Calculated properties

compound & space group & system & theory & remark & result & measured \\
\hline
ordered In$_{0.5}$Al$_{0.5}$N & Pmm2 & substitutional Sc on the In site (Sc$_{\mathrm{In}}$) (site 1 of 2), 1 in 12 & HLE16 & - & computed largest gap near E$_F$ 1.750 eV; computed HOMO-LUMO energy gap ΔE$_{HL}$ 1.750 eV & In0.5Al0.5N (alloy, wurtzite, P63mc): optical gap = 2.56 eV (film, sputtered on sapphire, degenerate n-type 10^20-10^21 cm-3, Burstein-Moss shifted) \\
rhombohedral barium metatitanate & R3m & substitutional Gd on the Ti site (Gd$_{\mathrm{Ti}}$), 1 in 7 & DD-r2SCANH & - & computed largest gap near E$_F$ 3.845 eV; computed HOMO-LUMO energy gap ΔE$_{HL}$ 0.000 eV; total spin moment per cell 6 μ_B; max. atomic spin moment m$_s$ 6.778 μ_B & undoped BaTiO3 (tetragonal, P4mm): band gap = 3.2 eV \\
lead borophosphate & P3$_1$21 & - & PBE0 & - & computed largest gap near E$_F$ 6.753 eV; computed HOMO-LUMO energy gap ΔE$_{HL}$ 6.753 eV & - \\
Pt$_2$S$_7$Sn$_2$Te & Cm & neutral vacancy on the S sublattice (V$_{\mathrm{S}}$) (site 1 of 5), 24-atom cell & PBEsol & - & computed largest gap near E$_F$ 0.231 eV; computed HOMO-LUMO energy gap ΔE$_{HL}$ 0.231 eV & - \\
As$_2$CaMn$_2$ & P$\bar{3}$m1 & substitutional Bi on the As site (Bi$_{\mathrm{As}}$), 1 in 12 & r2SCAN & - & computed largest gap near E$_F$ 0.263 eV; computed HOMO-LUMO energy gap ΔE$_{HL}$ 0.263 eV & - \\
CdSSe$_5$Zn$_5$ & P3m1 & neutral vacancy on the Se sublattice (V$_{\mathrm{Se}}$) (site 5 of 5), 36-atom cell & HSEsol & - & computed largest gap near E$_F$ 2.074 eV; computed HOMO-LUMO energy gap ΔE$_{HL}$ 2.074 eV & - \\
F$_6$NaRhSr & P312 & neutral interstitial O atom (O$_{\mathrm{i}}$), 27-atom cell & DD-r2SCANH & - & computed largest gap near E$_F$ 5.050 eV; computed HOMO-LUMO energy gap ΔE$_{HL}$ 5.050 eV; total spin moment per cell 2 μ_B; max. atomic spin moment m$_s$ 1.038 μ_B & - \\
Al$_2$GaInN$_4$ & I$\bar{4}$ & substitutional Hg on the Al site (Hg$_{\mathrm{Al}}$) (site 1 of 2), 1 in 8 & PBEsol & - & computed largest gap near E$_F$ 1.037 eV; computed HOMO-LUMO energy gap ΔE$_{HL}$ 0.000 eV & - \\
Ba2ZnO3 & C2/c & Fe substituting for Zn, 1 in 4 & r2SCAN & doubtful & computed largest gap near E$_F$ 1.195 eV & - \\
Cs2GeSe3 & C2/m & As substituting for Se (site 1 of 3), 1 in 18 & DD-RSH-CAM & - & computed largest gap near E$_F$ 2.752 eV; computed HOMO-LUMO energy gap ΔE$_{HL}$ 2.752 eV; total spin moment per cell 1 μ_B; max. atomic spin moment m$_s$ 0.407 μ_B & - \\
In$_4$NO$_7$Sr$_2$ & Pma2 & middle pair & PBEsol & doubtful: a label or description may not fit the structure that was computed & computed largest gap near E$_F$ 0.705 eV; computed HOMO-LUMO energy gap ΔE$_{HL}$ 0.018 eV & - \\
Ba$_2$LaO$_6$Ru & P$\bar{1}$ & - & HSE06 & not the ground state & computed largest gap near E$_F$ 2.231 eV; computed HOMO-LUMO energy gap ΔE$_{HL}$ 2.231 eV & - \\
GeHfNa$_2$Se$_4$ & P2/m & neutral Ge antisite on the Hf site (Ge$_{\mathrm{Hf}}$), 32-atom cell & PBEsol & - & computed largest gap near E$_F$ 0.906 eV; computed HOMO-LUMO energy gap ΔE$_{HL}$ 0.000 eV & - \\
geikielite (MgTiO3) & R-3 & - & PBEsol & - & computed largest gap near E$_F$ 3.594 eV; computed HOMO-LUMO energy gap ΔE$_{HL}$ 3.594 eV & band gap = 3.7 eV (298 K) \\
aluminium monoxycarbide & R$\bar{3}$m & - & HSE06 & - & computed largest gap near E$_F$ 1.775 eV; computed HOMO-LUMO energy gap ΔE$_{HL}$ 1.775 eV & - \\
Al$_{13}$Ge$_2$P$_{10}$Sb$_5$ & P1 & middle pair & HSE06 & - & computed largest gap near E$_F$ 0.686 eV; computed HOMO-LUMO energy gap ΔE$_{HL}$ 0.374 eV & - \\
AlInSe$_3$ & - & two-dimensional structure & LDA & - & computed largest gap near E$_F$ 1.030 eV; computed HOMO-LUMO energy gap ΔE$_{HL}$ 1.030 eV & - \\
CaHI & - & Sr substituting for Ca in a sheet, 12.5% Sr & HSE12 & - & computed largest gap near E$_F$ 5.151 eV; computed HOMO-LUMO energy gap ΔE$_{HL}$ 5.151 eV & - \\
GdNbO4 & C2/c & V substituting for Nb, 1 in 4 & HSE06 & - & computed largest gap near E$_F$ 4.749 eV; computed HOMO-LUMO energy gap ΔE$_{HL}$ 4.749 eV; total spin moment per cell 28 μ_B; max. atomic spin moment m$_s$ 6.949 μ_B & undoped GdNbO4 (monoclinic fergusonite, C2/c): band gap = 4.93 eV (powder, UV-vis diffuse reflectance) \\
HfLaNO$_2$ & I2$_1$2$_1$2$_1$ & - & HSE06 & - & computed largest gap near E$_F$ 3.557 eV; computed HOMO-LUMO energy gap ΔE$_{HL}$ 3.557 eV & HfLaNO2 (Pnma): band gap = 3.35 eV \\
Br$_3$LiSn & - & neutral vacancy on the Sn sublattice (V$_{\mathrm{Sn}}$) in a sheet, 20-atom cell & r2SCAN+D3(BJ) & - & computed largest gap near E$_F$ 1.657 eV; computed HOMO-LUMO energy gap ΔE$_{HL}$ 1.159 eV & - \\
AlB$_3$N$_4$ & P$\bar{4}$3m & substitutional Ga on the B site (Ga$_{\mathrm{B}}$), 1 in 12 & r2SCAN & - & computed largest gap near E$_F$ 4.061 eV; computed HOMO-LUMO energy gap ΔE$_{HL}$ 4.061 eV & - \\
HgLi$_2$SnTe$_4$ & I$\bar{4}$2m & substitutional Au on the Hg site (Au$_{\mathrm{Hg}}$), 1 in 4 & EV93 & - & computed largest gap near E$_F$ 0.762 eV; computed HOMO-LUMO energy gap ΔE$_{HL}$ 0.000 eV & - \\
Al$_5$Ga$_2$InN$_8$ & C222 & neutral Al antisite on the Ga site (Al$_{\mathrm{Ga}}$), 32-atom cell & N12 & - & computed largest gap near E$_F$ 2.780 eV; computed HOMO-LUMO energy gap ΔE$_{HL}$ 2.780 eV & - \\
CrPSe4 & P-1 & neutral Se vacancy (site 2 of 4), 36-atom cell & HSE06 & - & computed largest gap near E$_F$ 1.346 eV; computed HOMO-LUMO energy gap ΔE$_{HL}$ 1.346 eV; total spin moment per cell 18 μ_B; max. atomic spin moment m$_s$ 3.191 μ_B & - \\
CdSSe$_4$Zn$_4$ & I$\bar{4}$m2 & neutral S self-interstitial (S$_{\mathrm{i}}$), 30-atom cell & DD-r2SCANH & - & computed largest gap near E$_F$ 2.437 eV; computed HOMO-LUMO energy gap ΔE$_{HL}$ 2.437 eV & - \\
HgMgSeTe & Pmm2 & substitutional P on the Te site (P$_{\mathrm{Te}}$), 1 in 8 & HSE06 & - & computed largest gap near E$_F$ 1.126 eV; computed HOMO-LUMO energy gap ΔE$_{HL}$ 0.000 eV & - \\
MgGeN2 & I-42d & S substituting for N, 1 in 20 & WC & - & computed largest gap near E$_F$ 2.402 eV; computed HOMO-LUMO energy gap ΔE$_{HL}$ 0.000 eV & MgGeN2 (Pna21): band gap = 4.28 eV (film, optical transmittance) \\
ScGaAl4N6 & P3m1 & neutral Al vacancy (site 4 of 4), 36-atom cell & TASK & - & computed largest gap near E$_F$ 2.578 eV; computed HOMO-LUMO energy gap ΔE$_{HL}$ 0.000 eV & - \\
Ga$_2$In$_3$P$_3$Sb$_2$ & Cm & substitutional Al on the Ga site (Al$_{\mathrm{Ga}}$) (next to 2 P and 2 Sb), 1 in 6 & HSE06 & - & computed largest gap near E$_F$ 0.724 eV; computed HOMO-LUMO energy gap ΔE$_{HL}$ 0.724 eV & - \\
calcium metavanadate & C2/m & substitutional Sn on the vanadium site (Sn$_{\mathrm{V}}$), 1 in 6 & revTPSS & - & computed largest gap near E$_F$ 2.051 eV; computed HOMO-LUMO energy gap ΔE$_{HL}$ 0.698 eV & - \\
SrBi2O4 & C2/m & - & ωB97X & - & computed largest gap near E$_F$ 8.566 eV; computed HOMO-LUMO energy gap ΔE$_{HL}$ 8.566 eV & - \\